Calculated properties

HSE06 gives yttrium on the scandium site (site 1 of 3) in Sc₃In₃AlN₇ (space group R3m, rhombohedral) (1 in 9) a calculated largest gap near E_F of 2.221 eV and a calculated ε(lowest unoccupied) − ε(highest occupied) of 2.221 eV.
r²SCAN predicts that the (110) surface plane of K₃NbO₂S₂ (space group Fmm2, orthorhombic) (13.7 Å film) has a conduction band minimum below the vacuum level of 2.14 eV.
Experiment gives undoped ScCuO2 (3-layer polytype, R-3m) an optical gap of 3.88 eV (powder, UV-vis absorption spectra). r²SCAN predicts that lanthanum on the scandium site in delafossite ScCuO₂ (space group R3̄m, rhombohedral) (1 in 13) has a calculated largest gap near E_F of 2.504 eV and a calculated ε(lowest unoccupied) − ε(highest occupied) of 2.504 eV.
r²SCAN+SOC gives a neutral zirconium self-interstitial in LaY₁₄Zr (space group P4/mmm, tetragonal) (32-atom cell) a density of states N(E) averaged over approximately E_F ± 0.4 eV of 1.414 states/eV per atom.
r²SCAN predicts that ordered Al₀.₈In₀.₂P₀.₆Sb₀.₄ (space group Imm2, orthorhombic) has a volume per atom of 24.8 Å^3/atom.
rev-vdW-DF2 predicts that Sc₃TlB (space group R3̄m, rhombohedral) has a density of states N(E) averaged over approximately E_F ± 0.4 eV of 1.003 states/eV per atom.
Experimentally, bulk Cd2P3I (Cc) has a band gap of 1.83 eV. HSE06 predicts that the (010) surface plane of Cd₂P₃I (space group C2/c, monoclinic) (4.6 Å film) has a calculated E_g^dir of 0.987 eV.
PBEsol predicts that Ti5TaN6 (space group C2/m) has a Debye temperature (elastic) of 801.8 K.
HSE06 predicts that a (112̄0)-cut slab of InAu₂SbBi₂ (about 9 Å thick (on the ordered crystal's own axes)) (remark: doubtful) has a density of states N(E) averaged over approximately E_F ± 0.2 eV of 0.398 states/eV per atom.
r²SCAN+D3(BJ) gives a 2D sheet of ordered PtS₀.₇₅Se₁.₂₅ (space group Pm, monoclinic) (1 layer) (remark: doubtful) an ionisation energy of 5.99 eV.
r²SCAN+rVV10 gives La₃ScCo₄Ge₂Si₂ (space group I4mm, tetragonal) (remark: doubtful: the cell and its end members may not have kept one structure) an energy relative to the composition-weighted average of La₂Co₂GeSi and Sc₂Co₂GeSi in their P4mm forms of 43.26 meV/atom.
r²SCAN+D3(BJ) predicts that the (001) surface of TaIrSi (space group Pnma) (7.3 Å film) has a γ_surf of 3.47 J/m².
PBEsol predicts that KSr2InBr6 (space group R3) has a lattice constant a of 7.997 angstrom and a cell length c of 20.31 angstrom.
MACE-MPA-0 (machine-learned potential) gives the (112̄0) surface plane of CrWN₂ (space group R3m, rhombohedral) (4.3 Å film) (remark: not the ground state) a γ_surf of 1.76 J/m².
r²SCAN predicts that Sb substituting for Sn in Sr2SnF8 (space group C2/m) (1 in 4) has a net spin magnetisation per cell of 1 μ_B and a highest spin moment of any atom of 0.226 μ_B.
rVV10 predicts that BaZn₅ (space group Cmcm, orthorhombic) has a density of states N(E) averaged over approximately E_F ± 0.4 eV of 0.403 states/eV per atom.
SevenNet-l3i5 (machine-learned potential) gives gallium on the aluminum site in Ag₅Al₂ (space group P1̄, triclinic) (1 in 8) a substitutional energy of 0.18 eV.
r²SCAN+rVV10 gives Ni substituting for Ir in NbIr (space group P4/mmm) (1 in 16) a density of states N(E) averaged over approximately E_F ± 0.4 eV of 0.788 states/eV per atom.
r²SCAN predicts that Ca substituting for Sr in SrMgPt2Zn (space group I-4m2) (1 in 5) has a lattice constant a of 4.158 angstrom, a cell length c of 11.71 angstrom, a ⟨d⟩ from the doped site to its 16 NNs of 3.395 angstrom and a relative variation of the volume per atom of -1.102 %.
r²SCAN gives the (001) surface plane of Sc₅SbTe₄ (space group I4/m, tetragonal) (8.7 Å film) an average nearest-neighbor distance ⟨d_NN⟩ of 2.840 angstrom, a film thickness t from the outermost nuclear positions of 6.268 angstrom and a shortest interatomic contact of 2.722 angstrom.
r²SCAN gives bromine on the sulfur site in KNaS (space group Pnma, orthorhombic) (1 in 8) a substitutional energy of 1.35 eV.
PBEsol predicts that neutral antisite cobalt on the gallium sublattice (site 1 of 3) in MnCo₃Ga₂ (space group P3̄m1, trigonal) (36-atom cell) has a density of states N(E) averaged over approximately E_F ± 0.4 eV of 0.740 states/eV per atom, a spin polarization ratio near the Fermi energy of 15.25 %, a net spin magnetisation per cell of 30.98 μ_B and a highest spin moment of any atom of 2.781 μ_B.
PET-OMat-S (machine-learned potential) gives Ca₂RhIn₃ (space group P6₃/mmc, hexagonal) a B_0 of 55 GPa.
PBEsol predicts that YTi2S4I (space group P4/mmm) (remark: without LO-TO splitting) has a top zone-centre optical mode of 381 cm⁻¹.
HISS predicts that a 2D sheet of In₂GaTeSe₂ (space group Cm, monoclinic) (2 layers) (remark: doubtful) has a conduction band minimum below the vacuum level of 3.77 eV.
HSE06 gives the (100) surface plane of Ag₄Cu (space group P4/nmm, tetragonal) (4.3 Å film) a calculated band-gap energy of 0.00 eV.
LDA predicts that Sr₃Co₂O₄Cl₂ (space group I4/mmm, tetragonal) has a density of states N(E) averaged over approximately E_F ± 0.4 eV of 0.593 states/eV per atom, a spin polarization ratio near the Fermi energy of -76.36 % and a highest spin moment of any atom of 1.834 μ_B.
HSE12s gives a neutral nitrogen vacancy (site 2 of 3) in Hf₅TiN₅ (space group C2/m, monoclinic) (33-atom cell) a density of states N(E) averaged over approximately E_F ± 0.4 eV of 0.334 states/eV per atom.
vdW-DF-C09 gives Zn substituting for Nb in 1T-NbS2 (space group P-3m1) (1 in 9) (remark: doubtful: it includes the strain energy of another functional's geometry) a substitutional energy of 2.83 eV.
HSEsol gives the (010) surface plane of Mo₂RuTe₄ (space group P1̄, triclinic) (13.9 Å film) a conduction band minimum below the vacuum level of 4.34 eV.
r²SCAN gives MgY₂CrB (space group P4/mmm, tetragonal) a B_0 of 64 GPa.
r²SCAN gives WN₂ (space group Fm3̄m, cubic) a density of states N(E) averaged over approximately E_F ± 0.4 eV of 0.597 states/eV per atom.